Simulation summary

Br6 Cs1 Rb1 Te1 [F-43m, cubic]
functional: SCAN
atomic volume: 36.0 A^3/atom

fcc thorium
functional: PET-MAD-S 1.6 (machine-learned potential)
atomic volume: 30.7 A^3/atom
observed: volume = 32.86 Å³/atom (diffraction)

RuCuAl4 [I422]
functional: PBEsol
atomic volume: 15.1 A^3/atom

Ge1 O4 Si1 [P-42_1m, tetragonal]
functional: rigid-ion Morse (force field)
atomic volume: 8.9 A^3/atom

In2AlPAs2 [Imm2]
functional: PBEsol
atomic volume: 25.3 A^3/atom

SnO2 [I-4]
functional: PBE
atomic volume: 24.3 A^3/atom
observed: SnO2 (P42/mnm): volume = 11.91 Å³/atom (diffraction)

La1 Pt3 Zn2 [Cmmm, orthorhombic]
functional: PBEsol
atomic volume: 17.7 A^3/atom

Mg1 S3 Zn2 [Cc, monoclinic]
functional: MACE-MPA-0 (machine-learned potential)
atomic volume: 21.2 A^3/atom

iron [Cmcm, orthorhombic]
functional: PBEsol
remark: doubtful
atomic volume: 9.8 A^3/atom
observed: Fe (Im-3m): volume = 11.77 Å³/atom (300 K, diffraction)

Co3 Pd1 [Imm2, orthorhombic]
functional: SevenNet-0 (machine-learned potential)
atomic volume: 12.2 A^3/atom

FePtNi2 [Pmmm]
functional: PET-OMat-S (machine-learned potential)
atomic volume: 12.4 A^3/atom

Br1 H2 Li1 O1 [Cmcm, orthorhombic]
functional: PBE+D3
atomic volume: 12.4 A^3/atom
observed: volume = 12.80 Å³/atom (diffraction)

rutile germanium dioxide [P4_2/mnm, tetragonal]
functional: LDA
atomic volume: 9.2 A^3/atom
observed: volume = 9.23 Å³/atom (diffraction)

monoclinic ZrO2 [P21/c]
functional: PET-MAD-S 1.6 (machine-learned potential)
atomic volume: 11.8 A^3/atom
observed: volume = 11.73 Å³/atom (298 K, diffraction)

lanthanum tantalate [P2/c, monoclinic]
functional: MACE-MPA-0 (machine-learned potential)
atomic volume: 14.1 A^3/atom
observed: LaTaO4 (Cmc21): volume = 13.70 Å³/atom (diffraction)

Al1 In2 Sb3 [I-4m2, tetragonal]
functional: PBEsol
atomic volume: 32.6 A^3/atom